{"formula": "WRu5Si4", "sg": "P4/mmm", "xc": "PBEsol+DMFT", "calculated Eg [eV]": 0.00}
{"formula": "MgZnNa4Si2Se8", "sg": "Amm2", "case": "P = 1 GPa", "xc": "mBJ", "effective mass of electrons [mₑ]": 0.37}
{"formula": "Zr2CuAsP", "sg": "P3m1", "case": "P = 5 GPa", "xc": "PET-OMAD-S (machine-learned potential)", "average volume per atom [Å³/atom]": 16.2}
{"formula": "MgBe4SSe4", "sg": "R3m", "case": "+1% (10-10) biaxial strain", "xc": "DFT (r2SCAN)", "hole conductivity effective mass (directional harmonic mean) [mₑ]": 0.638, "total energy per atom referenced to zero strain [meV atom⁻¹]": 1.749, "mean in-plane stress σ∥ (positive = tensile) [GPa]": 1.577}
{"formula": "TlUF6", "sg": "R-3", "xc": "SevenNet-0 (machine-learned potential)", "elastic stiffness c44 [GPa]": 3.09, "ν_VRH": 0.333, "polycrystalline P-wave velocity [km s⁻¹]": 1.839, "transverse elastic wave velocity in the polycrystal [km s⁻¹]": 0.921, "θD^el [K]": 115.5}
{"formula": "monoclinic benzene (C6H6)", "case": "P = 1.5 GPa", "xc": "GLLB-SC", "calculated Eg [eV]": 6.24}
{"formula": "InSnSe", "sg": "R-3m", "xc": "SevenNet-l3i5+D3(BJ) (machine-learned potential)", "E_f [eV per atom]": -0.33}
{"formula": "Ba6Zn2GaIn3", "sg": "Immm", "xc": "DFT (r2SCAN)", "average volume per atom [Å³/atom]": 36.7}
{"formula": "Bi2YInO6", "sg": "Pc", "case": "(001) biaxial strain, ε∥ = +2.4%, ε⊥ = 0", "xc": "DFT (PBEsol)", "calculated Eg [eV]": 2.87}
{"formula": "α-PbO", "sg": "P4/nmm", "case": "+1% uniaxial strain along [100]", "xc": "DFT-LDA", "remark": "doubtful", "hole conductivity effective mass (directional harmonic mean) [mₑ]": 2.044}
{"formula": "HgZn4Se2Te3", "sg": "R3m", "xc": "hybrid DFT (HSE06)", "calculated Eg [eV]": 0.67}
{"formula": "Y2Pd3ZnSi4", "sg": "P-4m2", "case": "+1% (001) biaxial strain", "xc": "PET-OMAD-S (machine-learned potential)", "average volume per atom [Å³/atom]": 16.9}
{"formula": "CaZnV2O7", "sg": "C2", "xc": "DFT (PBEsol)", "static relative permittivity": 14.1}
{"formula": "Zr6CuAuAl4", "sg": "I4/mmm", "xc": "DFT (PBEsol)", "remark": "without LO-TO splitting", "highest Γ-point phonon frequency [cm⁻¹]": 314}
{"formula": "Zn2Cd4Se3Te3", "sg": "Cm", "xc": "DFT (PBEsol)", "E_f [eV per atom]": -0.48}
{"formula": "VPdAu", "sg": "Pmmm", "case": "uniaxial [001] strain of +1%", "xc": "DFT-LDA", "mean density of states in a window of roughly ±0.2 eV centred on EF [states/eV per atom]": 0.801}
{"formula": "Ti3Pd13", "sg": "P-6m2", "xc": "MACE-MPA-0 (machine-learned potential)", "elastic stiffness c44 [GPa]": 46.84, "ν_VRH": 0.335, "polycrystalline P-wave velocity [km s⁻¹]": 4.963, "transverse elastic wave velocity in the polycrystal [km s⁻¹]": 2.471, "θD^el [K]": 332.9}
{"formula": "Au5Al", "sg": "P4/mmm", "case": "+0.8% biaxial strain in the (001) plane", "xc": "SevenNet-l3i5 (machine-learned potential)", "total energy per atom referenced to zero strain [meV atom⁻¹]": 0.510, "mean in-plane stress σ∥ (positive = tensile) [GPa]": 0.594}
{"formula": "Na2O", "sg": "Fd-3m", "case": "+2% (111) biaxial strain", "xc": "PET-OMAD-S+D3(BJ) (machine-learned potential)", "average volume per atom [Å³/atom]": 40.7, "observed": "unstrained Na2O (Fm-3m): volume 14.25 Å³/atom (diffraction)"}
{"formula": "C2H8FN4O4P", "sg": "Cc", "case": "[001] axis strained by -2.4%, remaining dimensions unchanged", "xc": "DD-r²SCANH", "calculated Eg [eV]": 9.23}
{"formula": "Sr2Ge3Se8", "sg": "C2/m", "case": "P = 1 GPa", "xc": "DFT (r2SCAN)", "unit cell dimension a [Å]": 14.74, "unit-cell parameter b [Å]": 7.544, "c lattice constant [Å]": 6.507, "mass density [g/cm3]": 4.944, "avg. NN distance rNN [Å]": 2.606, "shortest Ge–neighbor distance in the first coordination shell [Å]": 2.521}
{"formula": "As2S3", "sg": "P21/m", "xc": "DFT-LDA", "average volume per atom [Å³/atom]": 20.9, "observed": "As2S3 (P21/c): volume 23.38 Å³/atom (diffraction)"}
{"formula": "U2OsC2", "sg": "I4/mmm", "case": "+3.6% (001) biaxial strain", "xc": "DFT (r2SCAN)", "net magnetization [μB per atom]": 0.38}
{"formula": "Co5Ni", "sg": "Cmmm", "case": "uniaxial [100] strain of -0.8%", "xc": "DFT-LDA", "calculated Eg [eV]": 0.00}